Computed values

Crystal	Space group	System	Theory	Remark	Result	experiment
ScAlN$_2$	C2/m, No. 12	[100] axis strained uniaxially by +2%	DFT-HSE06	-	calculated smallest direct gap 2.721 eV	-
Y$_2$O$_2$Te	I4/mmm, No. 139	-	EV93	-	calculated band gap 1.2 eV	-
Ca5B3O9F	Cm	+0.75% uniaxial strain along [010]	DFT-r2SCAN	-	static dielectric constant 11	-
TiWRuC	P-6m2	-	SevenNet-l3i5 (machine-learned potential)	-	formation energy -0.4 eV per atom	-
Sr$_4$CaS$_5$	I4/mmm, No. 139	-	SOGGA11	-	calculated smallest direct gap 2.679 eV	-
Co$_2$B	I4/mcm, No. 140	-	DFT (LDA)	-	volume 8 Å³ per atom	volume = 8.85 Å³/atom (diffraction)
YLaAl4	F-43m	on the lattice of YScAl4	SOGGA	without LO-TO splitting	highest zone-center phonon 438 cm⁻¹	-
IrAgCu2	P4/mmm	at 10 GPa	DFT-r2SCAN	-	lattice constant a 2.695 Å; lattice constant c 7.150 Å; density 13.66 g/cm³; mean distance to the nearest neighbour 2.591 Å; shortest distance from Cu to its first shell of neighbours 2.570 Å; longest distance from Cu to its first shell of neighbours 2.695 Å	-
YTlSe$_2$	P6$_3$/mmc, No. 194	biaxially strained by +1% in the (0001) plane	DD-PBE0	-	calculated smallest direct gap 2.755 eV	-
Ag$_2$TlBiCl$_6$	R3, No. 146	biaxially strained by +1% in the (0001) plane	DFT-PBEsol	-	energy relative to the unstrained cell 0.461 meV/atom; mean in-plane stress, positive in tension 0.274 GPa	-
LaLuNb$_2$O$_8$	Cm, No. 8	biaxially strained by -2% in the (001) plane	DFT-PBEsol	-	energy relative to the unstrained cell 7.582 meV/atom; mean in-plane stress, positive in tension -4.563 GPa	-
CrB-type YGe	Cmcm	-1.2% uniaxial strain along [100]	DFT-HSE06	-	density of states within about 0.2 eV of the Fermi level 0.405 states/eV per atom; mean Fermi velocity 5.647 10⁵ m/s; energy relative to the unstrained cell 1.319 meV/atom; uniaxial stress, positive in tension -1.535 GPa	-
Ru$_5$Ge	P2/m, No. 10	[010] axis strained uniaxially by +2%	DFT (LDA)	-	calculated band gap 0.0 eV	-
CsGaH$_2$	Cmcm, No. 63	-	PBEsol on HSE06 bands + spin-orbit coupling	-	electron mobility at 300 K (mean over directions) 112.1 cm²/(V s); hole mobility at 300 K (mean over directions) 36.98 cm²/(V s)	-
chalcopyrite BeGeN$_2$	-	(100)-plane biaxial strain: +1.6%, cell clamped out of plane	DFT-r2SCAN	-	energy relative to the unstrained cell 6.500 meV/atom; mean in-plane stress, positive in tension 7.244 GPa	-
TiRh3	Pm-3m	+3% uniaxial strain along [111], other dimensions held	DFT-r2SCAN	-	density of states within about 0.2 eV of the Fermi level 0.895 states/eV per atom; mean Fermi velocity 4.140 10⁵ m/s; energy relative to the unstrained cell 18.02 meV/atom; uniaxial stress, positive in tension 13.16 GPa	-